DFT results

With SCAN, we obtain for ordered Ga$_{0.5}$Al$_{0.5}$As$_{0.5}$Sb$_{0.5}$ (space group P3m1) (remark: without LO-TO splitting) a highest zone-center phonon of 362 cm-1.
With MACE-MPA-0 (machine-learned potential), we obtain for SbTiO$_3$ (space group R3m) (remark: without LO-TO splitting) a highest zone-center phonon of 439 cm-1.
Calculations on GeSi$_{11}$ (space group P3m1) with MACE-MPA-0 (machine-learned potential) (remark: without LO-TO splitting) yield a highest zone-center phonon of 415 cm-1.
With MACE-MPA-0 (machine-learned potential), we obtain for SrHgPI (space group Pmm2) (constrained to the SrHgPBr lattice) (remark: without LO-TO splitting) a highest zone-center phonon of 313 cm-1.
With DFT (r2SCAN), we obtain for ordered MgSn$_{0.5}$Si$_{0.5}$O$_3$ (space group R3) (remark: without LO-TO splitting) a highest zone-center phonon of 714 cm-1.
With MACE-MPA-0+D3(BJ) (machine-learned potential), we obtain for c-boron nitride (uniaxial [110] strain of -1.2%) (remark: without LO-TO splitting) a highest zone-center phonon of 1004 cm-1. Measurements on unstrained BN (F-43m) find a highest zone-centre phonon of 1054 cm⁻¹.
With DFT (r2SCAN), we obtain for Ba$_3$BPO$_3$ (space group P6$_3$/mmc) (+1% equibiaxial strain in (0001)) (remark: without LO-TO splitting) a highest zone-center phonon of 1188 cm-1.
With DFT (r2SCAN), we obtain for YSc3GaN5 (space group R3m) (remark: without LO-TO splitting) a highest zone-center phonon of 658 cm-1.
With PET-OMat-S (machine-learned potential), we obtain for InGaAlN$_3$ (space group P3m1) (remark: without LO-TO splitting) a highest zone-center phonon of 725 cm-1.
With GFN1-xTB (tight binding), we obtain for NbRu$_{11}$ (space group R32) (remark: without LO-TO splitting) a highest zone-center phonon of 224 cm-1.
With PET-MAD-S 1.6 (machine-learned potential), we obtain for ordered In$_{0.5}$Al$_{0.5}$Bi (space group Pmmm) (remark: without LO-TO splitting) a highest zone-center phonon of 151 cm-1.
Calculations on Cr$_3$Ge (space group Pm$\bar{3}$n) (constrained to the Cr$_3$Si lattice) with DFT-PBEsol (remark: without LO-TO splitting) yield a highest zone-center phonon of 357 cm-1.
Calculations on ordered Si$_{2.5}$Ge$_{0.5}$C$_2$ (space group P3m1) with DFT-PBEsol (remark: without LO-TO splitting) yield a highest zone-center phonon of 888 cm-1.
With GFN1-xTB (tight binding), we obtain for GaAs (gallium(III) arsenide) (space group P6$_3$/mmc) (remark: doubtful: it relaxed to a cell whose proportions differ from the given one's by over 8%; without LO-TO splitting) a highest zone-center phonon of 284 cm-1. In the lab, GaAs (F-43m) shows a highest zone-centre phonon of 269.1 cm⁻¹ (polycrystal, 295 K, micro-Raman).
With DFT (LDA), we obtain for TiSiO4 (space group F-43m) (remark: without LO-TO splitting) a highest zone-center phonon of 1093 cm-1.
With DFT (r2SCAN), we obtain for Ga$_2$O$_3$ (gallium(III) oxide) (space group R3m) (remark: without LO-TO splitting) a highest zone-center phonon of 720 cm-1. In experiments on Ga2O3 (β, C2/m), the highest zone-centre phonon is 763 cm⁻¹ (298 K, Ag(10), highest Raman-active mode).
With DFT-PBE, we obtain for ordered Mg$_{0.75}$Zn$_{0.25}$O (space group R$\bar{3}$m) (remark: without LO-TO splitting) a highest zone-center phonon of 630 cm-1.
With PET-MAD-S 1.6 (machine-learned potential), we obtain for Mg$_2$Cd$_4$HgSe$_7$ (space group R3m) (remark: without LO-TO splitting) a highest zone-center phonon of 318 cm-1.
Calculations on a 2D sheet of Bi$_2$Se$_2$Te (biaxial strain ε$_∥$ = -1.6%) with CHGNet 0.3.0 (machine-learned potential) (remark: without LO-TO splitting) yield a highest zone-center phonon of 110 cm-1.
With PW91, we obtain for C15 ZrW$_2$ ((001) biaxial strain, ε$_∥$ = -3.6%, ε$_⊥$ = 0) (remark: without LO-TO splitting) a highest zone-center phonon of 302 cm-1.
With DFT (r2SCAN), we obtain for SrRh$_2$ (space group Fd$\bar{3}$m) (remark: without LO-TO splitting) a highest zone-center phonon of 213 cm-1.
With RPBE, we obtain for CsCl-type nickel monoaluminide (remark: without LO-TO splitting) a highest zone-center phonon of 283 cm-1.
Calculations on CaMgAsI (space group Pmm2) (+2% equibiaxial strain in (001)) with PBE+D3(BJ) (remark: without LO-TO splitting) yield a highest zone-center phonon of 328 cm-1.
Calculations on Sc$_2$GaN$_3$ (space group P$\bar{3}$m1) (uniaxial [11$\bar{2}$0] strain of -2.4%) with DFT (LDA) (remark: without LO-TO splitting) yield a highest zone-center phonon of 679 cm-1.
With PBE+D3(BJ), we obtain for SnZnO$_2$ (space group P2$_1$/m) (remark: without LO-TO splitting) a highest zone-center phonon of 568 cm-1.
Calculations on NaCuSe (space group P4/nmm) (uniaxial [110] strain of +1%) with CHGNet 0.3.0 (machine-learned potential) (remark: without LO-TO splitting) yield a highest zone-center phonon of 146 cm-1.
With DFT (LDA), we obtain for cubic potassium niobium oxide (constrained to the AgNbO$_3$ lattice) (remark: without LO-TO splitting) a highest zone-center phonon of 563 cm-1. As measured, unstrained KNbO3 (cubic, Pm-3m) has a highest zone-centre phonon of 826 cm⁻¹ (710 K, LO3 mode, IR reflectance).
With DFT-PBE, we obtain for chalcopyrite ZnGeAs2 (space group I-42d) (-3% uniaxial strain along [001], other dimensions held) (remark: without LO-TO splitting) a highest zone-center phonon of 267 cm-1. Measurements on unstrained ZnGeAs2 (I-42d) find a highest zone-centre phonon of 276 cm⁻¹ (room-temperature micro-Raman).
With DFT-PBE, we obtain for LiGaAsCl (space group I212121) (at 3 GPa) (remark: without LO-TO splitting) a highest zone-center phonon of 384 cm-1.
With EAM (force field), we obtain for Mg3PdCo8 (space group P-4m2) (remark: without LO-TO splitting) a highest zone-center phonon of 348 cm-1.
Calculations on MgCo$_2$O$_3$ (space group P3m1) with DFT-PBE (remark: not the ground state; without LO-TO splitting) yield a highest zone-center phonon of 530 cm-1.
With PET-MAD-S 1.6 (machine-learned potential), we obtain for ordered Si$_{0.5}$Sn$_{0.5}$ (space group Pmma) (+0.75% equibiaxial strain in (001)) (remark: without LO-TO splitting) a highest zone-center phonon of 420 cm-1.